First-principles data

Calculations on SnTiBa2O6 (Pmm2) (at 12 GPa) with rigid-ion Morse (force field) (remark: doubtful) yield a V/N of 13 A^3/atom. With DFT-LDA, we obtain for BiSbSeTe2 (P2_1/m) a V/N of 30 A^3/atom. Calculations on ordered MoS1.5Te0.5 (P3m1) with PBE+D3(BJ) yield a V/N of 19 A^3/atom. Calculations on zirconium germanate (I-4m2) (+3% biaxial strain in the (110) plane) with r²SCAN yield a V/N of 13 A^3/atom. In experiments on unstrained ZrGeO4 (I41/a), the volume is 10.41 Å³/atom (diffraction). Calculations on Ga4PAsSb2 (Cm) (+1.6% biaxial strain in the (001) plane) with optB88-vdW yield a V/N of 27 A^3/atom. Calculations on InPd2Ni (F-43m) (at 4 GPa) with GGA-PBE yield a V/N of 15 A^3/atom. Calculations on Li2TaAsO6 (R3) with GGA-PBEsol yield a V/N of 10 A^3/atom. With PET-MAD-S 1.6 (machine-learned potential), we obtain for orthorhombic palladium monosilicide a V/N of 15 A^3/atom. Experiment gives PdSi (Pnma) a volume of 14.51 Å³/atom (diffraction).